* EuAuBi (P6<sub>3</sub>/mmc, no. 194): HSE06 calculated band-gap energy 0.00 eV
* Dy2CuGa (P4/mmm), -2.25% uniaxial strain along [001], other dimensions held: PBEsol (remark: not the ground state) mean density of states in a window of roughly ±0.2 eV centred on E<sub>F</sub> 4.767 states/eV per atom, average Fermi velocity 0.591 10⁵ m/s, spin polarisation in the vicinity of the Fermi level -84.90 %, max. atomic spin moment m<sub>s</sub> 4.682 Bohr magnetons, E<sub>strain</sub> 2.862 meV/atom, uniaxial stress (+ tensile, − compressive) -2.025 GPa
* MnTi<sub>2</sub>Se<sub>4</sub> (C2/m, no. 12), 120° spin spiral: PBEsol max. atomic spin moment m<sub>s</sub> 3.547 Bohr magnetons, energy relative to the ferromagnetically initialized state 30.58 meV per Mn atom, mean density of states in a window of roughly ±0.4 eV centred on E<sub>F</sub> 0.622 states/eV per atom
* FePtNi<sub>2</sub>Si<sub>5</sub> (Imm2, no. 44): N12 mean density of states in a window of roughly ±0.2 eV centred on E<sub>F</sub> 0.515 states/eV per atom, spin polarisation in the vicinity of the Fermi level -3.13 %
* FeRh2S4 (P-1), +1% uniaxial strain along [001]: PBEsol mean density of states in a window of roughly ±0.4 eV centred on E<sub>F</sub> 0.535 states/eV per atom, max. atomic spin moment m<sub>s</sub> 1.071 Bohr magnetons, E<sub>strain</sub> 0.420 meV/atom, uniaxial stress (+ tensile, − compressive) 1.177 GPa
* Ba3CaHf2O8 (P-3m1): PBEsol calculated direct gap E<sub>g</sub>,dir 3.659 eV
* Co3N (P6322), +1.6% biaxial strain in the (10-10) plane, other dimensions held: HSEsol max. atomic spin moment m<sub>s</sub> 1.488 Bohr magnetons
* LiNbRuGe (F-43m): HSE06 atomic volume 13.9 Å³/atom
* ordered Cd<sub>0.6</sub>Zn<sub>0.4</sub>Se<sub>0.6</sub>Te<sub>0.4</sub> (Cm, no. 8): PET-OMat-S (machine-learned potential) atomic volume 29.7 Å³/atom
* FrAgCu2S2 (C2/m): HSE06 calculated direct gap E<sub>g</sub>,dir 2.905 eV
* ScOI (C2/m), -2% biaxial strain in the (100) plane: LDA average electron effective mass 1.54 m₀
* Pb<sub>2</sub>CdS<sub>2</sub>Se (C2, no. 5): PBEsol (remark: doubtful) average electron effective mass 0.18 m₀
* HfZrPd12In2 (I4/mmm): PBEsol bulk modulus B<sub>0</sub> 184 GPa
* SrMnSb2 (P4/nmm), +0.75% biaxial strain in the (001) plane: SCAN+rVV10 max. atomic spin moment m<sub>s</sub> 4.092 Bohr magnetons, E<sub>strain</sub> 1.118 meV/atom, avg. in-plane stress (+ = tension) 0.748 GPa [experimental value: unstrained SrMnSb2 (orthorhombic Pnma): ordered moment 4 μB (single crystal, for Mn, 80 K, single-crystal neutron diffraction)]
* VTaSiC3 (P3m1), +0.5% uniaxial strain along [1-100]: HSE06 calculated band-gap energy 0.00 eV
* Pb<sub>3</sub>Zn<sub>2</sub>SeTe<sub>4</sub> (R3m, no. 160): PBEsol atomic volume 27.8 Å³/atom